Compound, Space group, Case, Method, Volume [Å³ per atom], experimental value
orthorhombic NaSiPS, I2₁2₁2₁, -, r2SCAN meta-GGA, 21.3, -
trigonal GaSeBr, P3m1, -, r2SCAN+rVV10, 27.3, -
rhombohedral Li₂ZnF₄, R-3, -, r2SCAN meta-GGA, 12.8, -
fluorite-type AuIn₂, -, -, r2SCAN meta-GGA, 23.6, volume = 22.91 Å³/atom (diffraction)
cubic KZnH₃, Pm-3m, -, r2SCAN meta-GGA, 11.1, -
triclinic Bi₃Te₂Cl₁₀, P-1, -, r2SCAN+rVV10, 28.9, -
tetragonal LuAgCd₂Te₄, I-42m, -, r2SCAN+rVV10, 35.1, -
tetragonal BaCu₂As₂, I4/mmm, -, DFT (PBEsol), 19.8, -
tetragonal PdBe₃, I4/mmm, -, r2SCAN meta-GGA, 9.9, -
orthorhombic K₂NbP₂, Ibam, -, r2SCAN+rVV10, 29.5, -
TaH, P4/nmm, -, r2SCAN meta-GGA, 10.2, -
hexagonal La₃Ru₄I, P-6m2, -, r2SCAN+rVV10, 26.1, -
hexagonal Pt₃HgTl₂, P6/mmm, -, r2SCAN meta-GGA, 21.5, -
rhombohedral SrSn(CO₃)₂, R3m, -, r2SCAN meta-GGA, 12.6, -
trigonal GeBr₂ (germanium dibromide), P-3m1, -, r2SCAN+D4, 29.6, GeBr2 (P21/c): volume = 30.49 Å³/atom (diffraction)
tetragonal Y₂Os₂Al, P4/mbm, without spin polarization, r2SCAN meta-GGA, 20.5, -